{"compound": "ordered HfSnS1.5Se2.5", "space_group": "Pm, no. 6", "system": "neutral selenium-site vacancy (site 4 of 5), 24-site supercell", "method": "r2SCAN", "remark": "doubtful", "total spin moment per cell [Bohr magnetons]": 0.222, "largest local magnetic moment (spin contribution) [Bohr magnetons]": 0.048}
{"compound": "Na2H6SnO6", "space_group": "R-3", "system": "sheet, 1 layer", "method": "LDA", "CBM depth below vacuum [eV]": 2.38}
{"compound": "Sr2SeS", "space_group": "P4/mmm", "method": "MACE-MPA-0+D3(BJ) (machine-learned potential)", "E_mix (ref. SrS and SrSe, both Fm-3m) [meV/atom]": 15.53}
{"compound": "(11-20)-oriented Al4C2Si surface", "space_group": "R-3m, no. 166", "system": "8.9 Å thick layer", "method": "PBE", "surface energy γ [J/m^2]": 1.11}
{"compound": "BiLi3", "system": "(0001)-oriented film, roughly 8 Å in thickness, outermost Li sites occupied by Ag", "method": "PBE", "WF [eV]": 3.32}
{"compound": "ordered InTe0.5Se0.5", "space_group": "Pmn21, no. 31", "method": "r2SCAN+D3(BJ)", "computed widest band gap in the vicinity of the Fermi level [eV]": 0.729, "computed gap between the highest occupied and lowest unoccupied levels [eV]": 0.729}
{"compound": "(010)-oriented monoclinic Cu2GeS3 surface", "system": "11.2 Å thick layer", "method": "r2SCAN", "computed E_g [eV]": 0.74, "experiment": "bulk Cu2GeS3 (Cc): band gap 1.65 eV (powder, 295 K, quantum-efficiency edge)"}
{"compound": "ordered Hg0.25Cd0.75S0.75Se0.25", "space_group": "P3m1, no. 156", "method": "HSE06", "computed widest band gap in the vicinity of the Fermi level [eV]": 1.310, "computed gap between the highest occupied and lowest unoccupied levels [eV]": 1.310}
{"compound": "ordered Sc0.75In0.25N", "space_group": "Pm-3m, no. 221", "method": "WC", "remark": "doubtful: it includes the strain energy of another functional's geometry", "E_mix (ref. InN and ScN, both Fm-3m) [meV/atom]": 56.87}
{"compound": "CdCl2", "space_group": "P-4m2, no. 115", "system": "freestanding sheet, thickness of 3 layers", "method": "r2SCAN+rVV10", "CBM depth below vacuum [eV]": 4.46}
{"compound": "BiSb3Se3Te3", "system": "neutral antisite selenium on the tellurium sublattice (site 3 of 3) in a sheet, 20-site supercell", "method": "HSE06", "remark": "doubtful", "ionisation energy [eV]": 5.28}
{"compound": "Ga2InScO6", "space_group": "R3, no. 146", "method": "SevenNet-0 (machine-learned potential)", "G_H [GPa]": 67.65, "isotropic Young's modulus in the Voigt–Reuss–Hill (VRH) scheme [GPa]": 180.4, "c11 [GPa]": 300.6, "c12 [GPa]": 155.9, "c13 [GPa]": 119.7, "c33 [GPa]": 245.6}
{"compound": "(111)-oriented diamond-cubic Ge surface", "space_group": "Fd-3m, no. 227", "system": "d_slab = 13.1 Å, hydrogen termination", "method": "PBEsol", "ionisation energy [eV]": 4.40}
{"compound": "CoZn4O5", "space_group": "Immm", "method": "LDA", "remark": "doubtful: it includes the strain energy of another functional's geometry", "formation energy from the elements [eV per atom]": -1.34}
{"compound": "NiRuGeSi", "space_group": "P21, no. 4", "method": "PBE", "computed gap between the highest occupied and lowest unoccupied levels [eV]": 0.000}
{"compound": "IrPtSi2", "space_group": "P21/m", "system": "(010) surface, 7.1 Å film", "method": "PBEsol", "WF [eV]": 4.93}
{"compound": "Mo2WNbSe8", "space_group": "P-6m2, no. 187", "system": "bismuth incorporated on the selenium sublattice (site 4 of 4), site fraction 1/24", "method": "r2SCAN+D3(BJ)", "a [Å]": 3.349, "cell parameter along the c axis [Å]": 26.08, "mean distance between the dopant and its 3 nearest neighbours [Å]": 2.861, "change in cell volume per atom [%]": 1.258}
{"compound": "diamond cubic Si", "space_group": "Fd-3m", "method": "HSE06@PBE", "computed E_g [eV]": 1.17, "experiment": "band gap 1.1 eV (bulk)"}
{"compound": "WN", "system": "(11-20)-oriented film, roughly 7 Å in thickness, outermost W sites occupied by Ta", "method": "LDA", "computed E_g [eV]": 0.00}
{"compound": "Zn3Cd2PbSe6", "space_group": "Cm, no. 8", "method": "PET-MAD-S 1.6 (machine-learned potential)", "volume per atom [Å³/atom]": 26.1}
{"compound": "Ni3Te2", "space_group": "P21/m", "system": "(010) surface, 3.8 Å film", "method": "r2SCAN", "remark": "doubtful: it includes the strain energy of another functional's geometry", "surface energy γ [J/m^2]": 0.77}
{"compound": "(11-20)-oriented SnPb2Se3 surface", "space_group": "P-3m1, no. 164", "system": "8.6 Å thick layer", "method": "revTPSS", "ionisation energy [eV]": 4.38}
{"compound": "Hg2SiO4", "space_group": "Fddd, no. 70", "system": "neutral mercury-site vacancy, 28-site supercell", "method": "LDA", "remark": "doubtful: the moment doesn't fit the electron count, so bands are partly filled on this k-mesh", "total spin moment per cell [Bohr magnetons]": 1.679, "largest local magnetic moment (spin contribution) [Bohr magnetons]": 0.238}
{"compound": "Y2Sc3AlIn2N8", "space_group": "Pmm2", "method": "r2SCAN", "computed E_g [eV]": 1.32}